formula  symmetry  case  measured  theory  remark  result
La5V2O12 (lanthanum vanadium oxide)  C2  -  -  r²SCAN+U  -  density 5.73 g/cm^3; signed distance to the hull of all other phases (positive above) 26 meV/atom
Y-Sc-Ni compound Y2Sc3Ni3  Cmcm  -  -  r2SCAN  the magnetic order is undecided  net magnetic moment μ 0.02 μB per atom
CoPd5Te4 (cobalt palladium telluride)  C2  -  -  r2SCAN  -  density 8.70 g/cm^3; signed distance to the hull of all other phases (positive above) 51 meV/atom; cohesive energy 3.73 eV per atom; electronic DOS g(EF) 0.40 per eV per atom
Ba2HfIrO6 (barium hafnium iridium oxide)  Cmmm  -  -  r2SCAN  -  density 8.80 g/cm^3; signed distance to the hull of all other phases (positive above) 258 meV/atom; cohesive energy 5.96 eV per atom
Ba2Zn3Se5 (barium zinc selenide)  I-4m2  -  -  r2SCAN  -  formation energy from the elements -1.38 eV per atom
MgGa2S4 (magnesium gallium sulfide)  I-4  -  MgGa2S4 (C2/c): volume 20.81 Å³/atom (diffraction)  r²SCANh  -  cell volume per atom 22.1 Å³/atom
BaGe2VO6  C2/c  -  -  r²SCAN+U  -  formation energy from the elements -2.31 eV per atom
BaAl2O4 (barium aluminum oxide)  R-3  -  BaAl2O4 (P63): density 3.99 g/cm³  r2SCAN  -  density 4.40 g/cm^3; cohesive energy 6.19 eV per atom
Zr3Pd4As4 (zirconium palladium arsenide)  Pm  -  -  r²SCAN+DMFT at 600 K with a fixed double counting, paramagnetic  -  DMFT-calculated electronic gap of the paramagnet 0.0 eV; DMFT mass renormalization 1.01; DMFT electronic specific heat coefficient per formula unit 2.3 mJ/(mol K²); largest equal-time local moment along one axis in DMFT 0.75 μ_B; DMFT long-time local moment along one axis in the paramagnetic state, maximum over sites 0.02 μ_B
In2WO3  P1  -  -  r2SCAN  -  density 7.17 g/cm^3; cohesive energy 5.07 eV per atom; electronic DOS g(EF) 0.29 per eV per atom
Sn2GeO4  I4/mcm  -  -  r²SCAN+rVV10  -  cell volume per atom 15.0 Å³/atom
Fe20TiO32 (iron titanium oxide)  R32  -  -  r²SCAN+U  -  density 4.74 g/cm^3; signed distance to the hull of all other phases (positive above) 45 meV/atom
NbNiSi (niobium nickel silicide)  Cmcm  (112)-oriented surface  -  r2SCAN  -  work function 4.11 eV
Y-Ti-Mo-Fe compound YTi3Mo2Fe12  P-62m  -  -  r2SCAN  -  cell volume per atom 13.8 Å³/atom
CrAsS  Pmn21  -  -  r2SCAN  -  largest atomic magnetic moment 2.81 μ_B; saturation magnetic polarisation Js 0.65 T; energy advantage of parallel spin alignment over the best alternative arrangement 7.2 meV per magnetic atom
AcFe2Ge2  I4/mmm  -  -  r2SCAN  -  formation energy from the elements -0.37 eV per atom